First-principles data

BLYP gives matlockite-type PbBrF (remark: it relaxed far from the starting structure; from a calculation that gave no moduli) an elastic constant C11 of 33.3 GPa, an elastic constant C12 of 9.7 GPa, an elastic constant C13 of 0.0 GPa, an elastic constant C33 of 0.0 GPa, an elastic constant C44 of 0.0 GPa and an elastic constant C66 of 10.5 GPa.

optB86b-vdW predicts that orthorhombic SnCd₂O₄ has a calculated least direct gap of 0.52 eV.

HSEsol predicts that rock salt CoO in Fm3̄m, no. 225 (remark: of the electrons alone, at long wavelengths) has a refractive index of 2.26 and a birefringence of 0.000. Experimentally, it has a refractive index of 2.3 (at 589 nm).

DFT (LDA) gives α-CsCl in Pm-3m a static dielectric constant of 7.3. In the lab, it shows a static permittivity of 7.2 (table mostly at 300 K).

revPBE predicts that delafossite CuInO2 in R-3m (remark: without LO-TO splitting) has a highest zone-center phonon of 609 cm⁻¹. As measured, CuInO2 (R-3m) has a highest zone-centre phonon of 678 cm⁻¹ (3-layer polytype, powder, Raman).

HSE06+D3 predicts that half-Heusler SnPdHf in F4̄3m, no. 216 has a calculated band gap of 0.61 eV.

AM05 gives cubic Laves phase Al₂La in Fd3̄m, no. 227 a lattice constant a of 8.048 Å. Experiment gives Al2La (Fd-3m) a = 8.13 Å (MgCu2 type).

vdW-DF3-opt2 predicts that MnP-type NiSi in Pnma has a lattice constant a of 5.164 Å, a lattice constant b of 3.351 Å and a lattice constant c of 5.584 Å. When NiSi (Pnma) is measured, a = 5.182, b = 3.334, c = 5.619 Å (powder X-ray diffraction, on the paper's own axes).